First-principles data

KNbO3 (R-3) / PBE0-1/3 / theoretical minimum direct band gap 7.141 eV
ordered In0.5Ga0.5P0.5As0.5 (Pmm2), -3.6% axial strain along [001] at fixed cross-section / HSE06 / theoretical electronic band gap 1.39 eV
KAg2PO4 (I-42m) / r2SCAN / formation energy -1.63 eV/atom
Sc2CoPd (P4/mmm) / r2SCAN / net magnetic moment μ 0.20 μB per atom
ordered Cs0.5K0.5InO (Cm), sheared by +3.6% between the [001] and [010] axes / HISS / theoretical electronic band gap 1.41 eV
In3Ga4P6As (R3m) / r2SCAN / frequency of the lowest Γ-point optical mode (negative values denote imaginary frequencies) 35.82 cm-1
LiYPdSi (F-43m) / MACE-MPA-0 (machine-learned potential) / formation energy -0.68 eV/atom
Cd4BeSe2Te3 (Imm2) / r2SCAN+rVV10 / hole effective mass (harmonic mean over directions) 0.268 m_e
CaZrIr2 (P4/mmm) / SevenNet-l3i5 (machine-learned potential) (remark: without LO-TO splitting) / top zone-centre optical mode 231 cm-1
Ta2AlC MAX phase (P63/mmc) / r2SCAN (remark: without LO-TO splitting) / top zone-centre optical mode 667 cm-1
Al2SSeTe (Cm) / LDA / theoretical electronic band gap 1.12 eV
ordered Sn0.75Ge0.25S0.5Se1.5 (P3m1) / LDA / average volume per atom 23.1 Å^3/atom
ZrS2 (R-3m) / rev-vdW-DF2 / theoretical minimum direct band gap 1.540 eV
Ba2AgSbO6 (I4/m) / HSE06 / average volume per atom 14.5 Å^3/atom
monoclinic Sc2O3 / r2SCAN / average volume per atom 11.1 Å^3/atom [expt.: Sc2O3 (Ia-3): volume = 11.89 Å³/atom (296 K, diffraction)]
SrAlGaGe2O8 (P3) / r2SCAN (remark: doubtful) / hole effective mass (harmonic mean over directions) 5.795 m_e
Cu3AsSe3S (R3m), P = 1 GPa / r2SCAN / (V − V0)/V0 -1.361 %
Sc4S (R-3m) / MACE-MPA-0 (machine-learned potential) / average volume per atom 22.6 Å^3/atom
BiSbTe5 (Cm) / r2SCAN+D3(BJ) / a 15.31 Å / unit cell dimension b 4.198 Å / c lattice constant 9.148 Å / theoretical density 6.098 g/cm3 / average distance from each atom to its closest neighbor 2.934 Å / lattice angle β of the conventional cell 116.2 °
Pb3Sn2S2Se3 (R3m), -0.5% (11-20) biaxial strain / HISS+SOC / theoretical electronic band gap 0.51 eV
TaRh2 (Cmcm), -3.6% biaxial strain in the (010) plane / r2SCAN / a 3.665 Å / unit cell dimension b 12.56 Å / c lattice constant 3.791 Å / theoretical density 14.72 g/cm3 / average distance from each atom to its closest neighbor 2.639 Å / shortest Ta–X distance (X in the first shell) 2.634 Å
LiHfPdAl (F-43m) / mTASK / electron band mass 0.99 m_e
α-PbBiVO5 / r2SCAN / average volume per atom 16.1 Å^3/atom
Ag2Ga2STe3 (C2), at 1.5 GPa / HSE06 / a 12.92 Å / unit cell dimension b 6.247 Å / c lattice constant 6.103 Å / theoretical density 5.804 g/cm3 / average distance from each atom to its closest neighbor 2.480 Å / shortest Ga–X distance (X in the first shell) 2.312 Å